Formula & Space group & Case & Functional & Remark & Result & experiment \\
\hline
trigonal Nb₂V₂CN₃ & P3m1, no. 156 & - & HSE06 hybrid DFT & - & calculated bandgap 0.0 eV & - \\
monoclinic VRh & P2/m, no. 10 & +1% biaxial strain in the (001) plane & DFT (PBEsol) & - & density of states within about 0.2 eV of the Fermi energy 0.757 states/eV per atom; elastic strain energy 3.854 meV/atom; average in-plane normal stress (+ tensile, − compressive) 4.448 GPa & - \\
HfSiO4 & I41/amd & +2% biaxial strain in the (100) plane & DFT (PBEsol) & - & mean atomic volume 11 Å^3/atom & unstrained HfSiO4 (I41/amd): volume 10.73 Å³/atom (diffraction) \\
rhombohedral SrCu₃ & R3̄m, no. 166 & - & DFT (PBEsol) & - & bulk modulus K 62 GPa & - \\
rock-salt ZrC & - & - & MS2 & - & mean atomic volume 13 Å^3/atom & volume 12.98 Å³/atom (298 K, diffraction) \\
hexagonal Pd₂Si & P6̄2m, no. 189 & - & DFT (PBEsol) & - & mean atomic volume 14 Å^3/atom & volume 13.94 Å³/atom (diffraction) \\
Mg2SnSiN4 & I-42m & at 4 GPa & DFT (PBEsol) & - & mean atomic volume 12 Å^3/atom & - \\
hexagonal Mo₂Ru₃Ni & P6̄m2, no. 187 & - & HSEsol & - & total magnetic moment per atom 0.1 Bohr magnetons per atom & - \\
monoclinic Gd₂Si₂O₇ & C2/m, no. 12 & - & PBEsol+U & - & calculated bandgap 4.6 eV & - \\
monoclinic FeAuBi₃ & P2₁/m, no. 11 & - & HSE06 hybrid DFT & - & mean atomic volume 26 Å^3/atom & - \\
tetragonal Ba₂ZrPbO₆ & I4/m, no. 87 & - & HSE06+BSE & - & refractive index at 589 nm including excitonic effects 2.282 & - \\
stannite Ag₂CoSnS₄ & - & -0.8% biaxial strain in the (100) plane & DFT (PBEsol) & - & total magnetic moment per atom 0.0 Bohr magnetons per atom & - \\
B1 SrO & - & +2.25% uniaxial strain along [001], other dimensions held & Hartree-Fock & - & calculated bandgap 12.8 eV & unstrained SrO (Fm-3m): band gap 5.8 eV \\
tetragonal Hf₄WCr & P4/mmm, no. 123 & - & HSE06 hybrid DFT & - & total magnetic moment per atom 0.1 Bohr magnetons per atom & - \\
monoclinic ScCuSTe & C2/m, no. 12 & - & DFT (PBEsol) & - & G_Hill 29.66 GPa; modulus of elasticity (Hill average) 75.91 GPa; maximum phonon frequency at Γ (simulation cell) 304.0 cm^-1; νH 0.280; isotropic aggregate VP 4.273 km/s; transverse sound velocity vt of the polycrystalline aggregate 2.363 km/s & - \\
tetragonal HfIr₂Ga & I4/mmm, no. 139 & -0.8% biaxial strain in the (001) plane & DFT (PBEsol) & - & lowest optical-branch frequency at the BZ center (negative for an imaginary mode) 123.3 cm^-1 & - \\
rhombohedral AuIrSe₂ & R3̄m, no. 166 & - & TPSS & doubtful: it includes the strain energy of another functional's geometry & enthalpy of formation -0.1 eV per atom & - \\
tetragonal Mg₄ZnGa & I422, no. 97 & - & vdW-DF3-opt1 & - & mean atomic volume 20 Å^3/atom & - \\
MoSi2-type HfPd₂ & - & - & N12 & - & enthalpy of formation -0.8 eV per atom & - \\
monoclinic ScTaO₄ & C2/c, no. 15 & -1.2% biaxial strain in the (001) plane & r2SCAN meta-GGA & - & elastic strain energy 2.659 meV/atom; average in-plane normal stress (+ tensile, − compressive) -3.300 GPa & - \\
monoclinic SnPb₂SiO₈ & C2/m, no. 12 & on the lattice of SnGe2SiO8 & DFT-LDA & - & calculated minimum direct band gap 2.340 eV & - \\
hexagonal Ni₂GaSb & P6̄m2, no. 187 & on the lattice of Ni2SnSb & DFT (PBEsol) & - & phonon-limited basal-plane resistivity at 300 K 8.241 μΩ-cm; ρph(300 K) along c 23.08 μΩ-cm; λe-ph 0.360; electron mean free path (EMFP) at 300 K 8.960 nm & - \\
orthorhombic InAsO₄ & Cmcm, no. 63 & - & MACE-MPA-0 (machine-learned potential) & - & enthalpy of formation -1.6 eV per atom & InAsO4 (phase not stated): formation enthalpy -233.8 kcal/mol (298 K) \\
YAg & Pm-3m & - & r2SCAN meta-GGA & doubtful: two programs disagree under PBEsol & λe-ph 0.335 & - \\
tetragonal Li₂Au₂TiS₄ & I4̄2m, no. 121 & - & HSE06 hybrid DFT & - & calculated bandgap 1.8 eV & - \\
monoclinic ScInNb₂S₈ & P2, no. 3 & - & MACE-MPA-0+D3(BJ) (machine-learned potential) & - & Debye temperature from elastic constants 344.9 K & - \\
CsCl-type RhIn & - & -1% biaxial strain in the (001) plane & BEEF-vdW & - & calculated bandgap 0.0 eV & - \\
monoclinic CaOF & C2/m, no. 12 & - & PET-MAD-S 1.6 (machine-learned potential) & without LO-TO splitting & highest phonon wavenumber at q = 0 (without LO–TO splitting) 887 cm^-1 & - \\
monoclinic CaAuO₂ & C2/m, no. 12 & - & mBJ & - & calculated bandgap 1.8 eV & - \\
Al2SSeTe & Cm & - & DFT (PBEsol) & doubtful & average high-frequency dielectric constant 6.556; lattice thermal conductivity (κxx + κyy + κzz)/3 at 300 K 6.100 W/(m·K); directionally averaged lattice thermal conductivity at 300 K without isotope scattering 6.297 W/(m·K); polarization-averaged long-wavelength refractive index 2.560 & - \\
hexagonal RuW₃CN₃ & P6̄m2, no. 187 & on the lattice of NbW3CN3 & BEEF-vdW & - & density of states within about 0.2 eV of the Fermi energy 0.649 states/eV per atom & - \\
rhombohedral MgSc₂ZrO₆ & R3, no. 146 & - & rigid-ion Morse (force field) & - & mean atomic volume 12 Å^3/atom & - \\